Calculated properties

formula, space group, case, expt., theory, remark, result
AlPtEuGe₂, Imm2, -, -, DFT (PBEsol), -, net spin moment 1.35 Bohr magnetons per atom
cubic perovskite strontium molybdenum trioxide, -, -, -, CHGNet 0.3.0 (machine-learned potential), -, volume 13.6 Å^3/atom
Au₈S, F4̄3m, at 2 GPa, -, LAK, -, density of states within about 0.2 eV of the Fermi energy 0.116 states/eV per atom
ordered In₀.₅Ga₀.₅As, P3m1, -1% biaxial strain in the (0001) plane, -, PET-OMat-S (machine-learned potential), -, volume 26.3 Å^3/atom
TiMnLi₂F₈, I4̄, -, -, PBE+U, -, volume 10.8 Å^3/atom
B1 lanthanum monoantimonide, -, -, -, DFT (PBEsol), -, density of states within about 0.2 eV of the Fermi energy 0.150 states/eV per atom; average vF 5.170 10⁵ m/s
Ti₂SnSr₃O₉, P3̄m1, -, -, rigid-ion Morse (force field), -, stiffness matrix element C44 85.92 GPa
arsenic(V) fluoride, I4/m, +0.8% biaxial strain in the (001) plane, unstrained AsF5 (P63/mmc): volume = 15.42 Å³/atom (diffraction), SevenNet-0+D3(BJ) (machine-learned potential), -, volume 14.1 Å^3/atom
Zn₂Mn₂N, Cmmm, -, -, MACE-MPA-0 (machine-learned potential), not the ground state, volume 12.2 Å^3/atom
ZnSbAsO, P4/nmm, at 12 GPa, -, DFT (r2SCAN), -, lattice parameter along the a axis 3.782 Å; c lattice constant 8.500 Å; density 7.594 g/cm3; average nearest-neighbor distance 2.351 Å; shortest O–X distance (X in the first shell) 2.227 Å; distance from O to its farthest first-shell neighbor 2.227 Å
ordered Sn₀.₅Ge₀.₅Se, Pmc2₁, -, -, GW (G0W0@PBE), -, calculated E_gap 0.90 eV
hafnium orthosilicate, F4̄3m, -, HfSiO4 (amorphous): band gap = 6.0 eV, HSE06@PBE, -, calculated E_gap 6.41 eV
La₂NP, R3̄m, -3% biaxial strain in the (0001) plane, -, DFT (PBEsol), -, average vF 3.548 10⁵ m/s
wurtzite cadmium(II) selenide, P6₃mc, started as wurtzite, volume = 28.05 Å³/atom (diffraction), PET-MAD-S 1.6 (machine-learned potential), -, volume 28.8 Å^3/atom
ordered ZrS₀.₇₅Se₁.₂₅, P3m1, on the lattice of Pt4S3Se5, -, DFT (PBE), -, density of states within about 0.4 eV of the Fermi energy 0.157 states/eV per atom
CrB-type vanadium monoboride, -, -0.75% biaxial strain in the (001) plane, -, DFT (PBE), -, distance from V to its farthest first-shell neighbor 2.313 Å; lattice strain Δd/d0 of the (001) planes 0.281 %
hexagonal trirubidium antimonide, P6₃/mmc, -4.5% uniaxial strain along [1-100], -, DFT (PBEsol), without LO-TO splitting, highest optical phonon frequency at Γ 102 cm^-1
copper chromium disulfide, R3m, -, -, DFT (PBE), -, net spin moment 0.75 Bohr magnetons per atom
ordered Mg₀.₇₅Zn₀.₂₅Se, R3̄m, +4.5% shear strain between [0001] and [1-100], -, mBJ, -, calculated minimum direct band gap 2.178 eV
wurtzite magnesium telluride, -, +1.5% biaxial strain in the (10-10) plane, -, DFT (PBEsol), -, strain-induced change in total energy 2.305 meV/atom; half-trace of the in-plane stress tensor (compression negative) 0.751 GPa
NbTaHfC₃, P3̄m1, P-3m1 order with 33% unlike pairs, -, PET-OMat-S (machine-learned potential), -, volume 11.7 Å^3/atom
B20 CoSi, P213, -, "highest zone-centre phonon = 420 cm⁻¹ (single crystal, infrared reflectivity)", DFT (r2SCAN), without LO-TO splitting, highest optical phonon frequency at Γ 446 cm^-1
Si3Sn, Fm-3m, -, -, DFT (PBEsol), -, formation energy 0.49 eV per atom
BiAgSbI, R3m, -, -, MACE-MPA-0+D3(BJ) (machine-learned potential), -, bulk modulus B 26 GPa